Calculated properties

Calculations on FeCo2Ni9 (P4/mmm) with PBEsol yield a unit-cell parameter a of 3.468 Å, a lattice parameter c of 10.41 Å, a volumetric mass density of 9.305 g cm⁻³, an average nearest-neighbour interatomic distance of 2.448 Å, a minimum first-shell coordination distance d_min of Co of 2.443 Å and a maximum first-shell bond length around cobalt of 2.456 Å.
With PBEsol, we obtain for rosiaite-type lead metaantimonate (uniaxial strain ε = +0.75% along [1-100]) a unit-cell parameter a of 5.360 Å, a lattice parameter c of 5.353 Å, a volumetric mass density of 6.854 g cm⁻³, an average nearest-neighbour interatomic distance of 2.070 Å, a minimum first-shell coordination distance d_min of Pb of 2.555 Å and a maximum first-shell bond length around lead of 2.557 Å. When unstrained PbSb2O6 (PbSb2O6 type, P-31m) is measured, a = 5.3, c = 5.37 Å.
With r2SCAN+D3(BJ), we obtain for 1T'-tantalum ditelluride (-3% (100) biaxial strain) a unit-cell parameter a of 15.10 Å, a b-axis length of 3.552 Å, a lattice parameter c of 9.159 Å, a volumetric mass density of 9.397 g cm⁻³, an average nearest-neighbour interatomic distance of 2.729 Å and a minimum first-shell coordination distance d_min of Ta of 2.659 Å. As measured, TaTe2 (C2/m) has a = 14.76, b = 3.63, c = 9.32 Å (X-ray diffraction at room temperature, on the paper's own axes). As measured, unstrained TaTe2 (C2/m) has a density of 9.4 g/cm³.
With r2SCAN, we obtain for LiTaS3 (Pnma) (+2% biaxial strain in the (010) plane) a unit-cell parameter a of 6.197 Å, a b-axis length of 11.11 Å, a lattice parameter c of 5.852 Å, a volumetric mass density of 4.682 g cm⁻³, an average nearest-neighbour interatomic distance of 2.339 Å and a minimum first-shell coordination distance d_min of Li of 2.535 Å.
Calculations on Nb2CoAl4 (Cm) (FM) with r2SCAN yield a unit-cell parameter a of 10.55 Å, a b-axis length of 2.965 Å, a lattice parameter c of 7.026 Å, a volumetric mass density of 5.436 g cm⁻³, an average nearest-neighbour interatomic distance of 2.611 Å and a conventional unit cell angle β of 101.5 °.
Calculations on CO2 (P42/mnm) (at 1 GPa) with HSE06+D3 (remark: doubtful: two programs disagree under rVV10) yield a unit-cell parameter a of 4.187 Å and a ΔV/V of -9.598 %.
With r2SCAN, we obtain for FeSi (iron monosilicide) (Pm-3m) (+1% (111) biaxial strain) a unit-cell parameter a of 2.736 Å, a volumetric mass density of 6.804 g cm⁻³, an average nearest-neighbour interatomic distance of 2.339 Å, a minimum first-shell coordination distance d_min of Fe of 2.339 Å, a maximum first-shell bond length around iron of 2.380 Å and a perpendicular strain ε⊥ along the (111) normal of -0.919 %. Experimentally, FeSi (Pm-3m) has a = 2.77 Å (film, X-ray diffraction). Experimentally, unstrained FeSi (cubic, P213) has a density of 6.09 g/cm³ (theoretical density).
With r2SCAN, we obtain for Y2NiPdSi (Imm2) a unit-cell parameter a of 4.127 Å, a b-axis length of 8.532 Å, a lattice parameter c of 5.384 Å, a volumetric mass density of 6.500 g cm⁻³ and an average nearest-neighbour interatomic distance of 2.630 Å.